DFT results

Task: estimate the PBEsol result for BaZnGa2 (space group Cmcm).
Answer: K_0 45 GPa

Task: estimate the PBEsol result for MnPtNiGa (space group F-43m) (at 8 GPa).
Answer: density of states within about 0.2 eV of the Fermi energy 0.607 states/eV per atom, average v_F 4.653 10⁵ m/s, spin polarization near E_F -28.83 % and maximum local spin moment 3.437 μ_B

Q: What does r²SCAN give for Ta₂Sn₂O₇ (space group C2/m, #12)?
A: The atomic volume is 14.0 Å³/atom.
Measurements on Ta2Sn2O7 (Fd-3m) find a volume of 13.08 Å³/atom (diffraction).

Task: estimate the r²SCAN result for TaB (space group Fm3̄m, #225).
Answer: elastic tensor component C44 132.5 GPa, ν_VRH 0.236, polycrystalline longitudinal sound velocity 6.080 km/s, isotropic aggregate V_S 3.575 km/s and Debye characteristic temperature from elastic data 514.7 K